DFT results

Calculations on Fe-langasite Fe3NbO14Si2Sr3 (spins up-up-down) with HSE yield a calculated band gap of 4.06 eV.
With r²SCAN, we obtain for BNi2Pd (Cmcm, orthorhombic) (+1% biaxial strain in the (001) plane, other dimensions held) a calculated band gap of 0.00 eV.
With HISS, we obtain for Au8InSn2 (C2/m, monoclinic) (-1.5% biaxial strain in the (001) plane) a calculated band gap of 0.00 eV.
With r2SCAN+SOC, we obtain for In2Ta3Zr3 (I4mm, tetragonal) (on the lattice of Ta3Nb3In2) a calculated band gap of 0.00 eV.
With LDA, we obtain for BaCaMg4P4 (Cmmm) a calculated band gap of 0.58 eV.
Calculations on C18H10Cl2O2S2 (P-1, triclinic) with GW (G0W0@HSE06) yield a calculated band gap of 3.23 eV. In the lab, C18H10Cl2O2S2 (P-1) shows an optical gap of 2.08 eV (295 K, optical spectroscopy).
With HSE06+D3(BJ), we obtain for RuI3 (P63/mcm) a calculated band gap of 0.00 eV.
With HSEsol, we obtain for Al2O7Si2 (Fd-3m, cubic) a calculated band gap of 5.40 eV.
With HSE, we obtain for VPt4Si5 (P3m1) (+2.4% biaxial strain in the (0001) plane) a calculated band gap of 0.00 eV.
Calculations on Pt2Sn2Y (I4/mmm, tetragonal) with HSE yield a calculated band gap of 0.00 eV.
With HSE06+D3(BJ), we obtain for C3F6 (P-1, triclinic) (at 1 GPa) a calculated band gap of 6.66 eV.
With r²SCAN, we obtain for a two-dimensional structure of zirconium nitride iodide a calculated band gap of 2.21 eV.